Calculated properties

Si₃H, 2D sheet, +2% biaxial strain in its plane; BLYP; energy relative to the unstrained cell 7.425 meV/atom; mean in-plane stress, positive in tension 3.649 N/m
B3 AlP; DFT-LDA; volume 20.2 Å³/atom
Fe₂GeS₂Se (#7), -1.6% uniaxial strain along [001]; AM05; computed band gap 0.31 eV
L12 Fe₃Ni; GGA-PBEsol; elastic constant C12 147.1 GPa; elastic constant C44 153.5 GPa; largest spin moment on one atom 1.814 μB; Poisson's ratio (Hill average) 0.269; longitudinal speed of sound in a polycrystal 5.928 km/s; transverse speed of sound in a polycrystal 3.333 km/s
CoRh₄Al₅ (#83), at 10 GPa; GGA-PBEsol; volume 12.2 Å³/atom
RuPb₂TaO₆ (#225); r2SCAN meta-GGA; net magnetic moment 0.10 μB/atom
Al₂PAs (#160); SevenNet-l3i5 (machine-learned potential); volume 22.0 Å³/atom
Sn₂S₃Se, 2D sheet, +3% biaxial strain in its plane; PET-OMat-S (machine-learned potential); energy relative to the unstrained cell 16.88 meV/atom; mean in-plane stress, positive in tension 2.082 N/m
CsK₂ScV₂O₈ (#164), -2% uniaxial strain along [11-20]; PET-OMat-S+D3(BJ) (machine-learned potential); volume 16.1 Å³/atom
FeBr₂, 2D sheet; GGA-PBE; density of states within about 0.2 eV of the Fermi level 0.948 states/eV per atom; spin polarisation near the Fermi level -100 %; mean in-plane Young's modulus of the sheet 32.31 N/m; largest spin moment on one atom 3.395 μB
4H-Ge; PET-OMat-S (machine-learned potential); volume 24.0 Å³/atom; vs experiment: Ge (Fd-3m): volume 22.63 Å³/atom (298 K, diffraction)
ZrCo6Ge3Si3 (P-6m2), at 3 GPa; PET-OMAD-S (machine-learned potential); volume 12.1 Å³/atom
HfNb3O8 (Cmmm), +1.6% uniaxial strain along [100]; GGA-PBEsol; computed band gap 0.00 eV
Ti₄Si₃Ge (#10); PET-OMAD-S (machine-learned potential); bulk modulus 127 GPa
La₂MnTiO₆ (#225); PET-OMat-S (machine-learned potential); lowest optical phonon at the zone centre (negative if imaginary) -236.6 cm⁻¹
BaFe2O4 (Cm); PBE+U; volume 16.1 Å³/atom; vs experiment: BaFe2O4 (Cmc21): volume 15.40 Å³/atom (diffraction)
WSeTe, 2D sheet, +6% uniaxial strain along a shortest lattice vector; vdW-DF2; energy relative to the unstrained cell 23.54 meV/atom; uniaxial stress, positive in tension 3.310 N/m
BaY₂Zr (#187), +1% uniaxial strain along [1-100], other dimensions held; GGA-PBEsol; mean distance to the nearest neighbour 3.326 Å; shortest distance from Ba to its first shell of neighbours 3.530 Å; longest distance from Ba to its first shell of neighbours 3.941 Å
MgSnO2 (P4mm); PBE+D3(BJ); volume 17.1 Å³/atom
Cs₂AgCrCl₆ (#164); GGA-PBE; elastic constant C33 25.55 GPa; elastic constant C44 1.45 GPa; largest spin moment on one atom 2.865 μB
CSi₃ (#156), -0.5% biaxial strain in the (0001) plane; GGA-PBEsol; density of states within about 0.2 eV of the Fermi level 0.204 states/eV per atom; energy relative to the unstrained cell 0.691 meV/atom; mean in-plane stress, positive in tension -0.827 GPa
Ti₄HfCN₄ (#160), +2% uniaxial strain along [11-20]; PET-MAD-S 1.6 (machine-learned potential); volume 10.2 Å³/atom
TiO2 (Fd-3m), +3% biaxial strain in the (001) plane, other dimensions held; PBE+U; energy relative to the unstrained cell 23.99 meV/atom; mean in-plane stress, positive in tension 4.740 GPa
BaYbPBr (#160); GGA-PBE; formation energy -1.59 eV/atom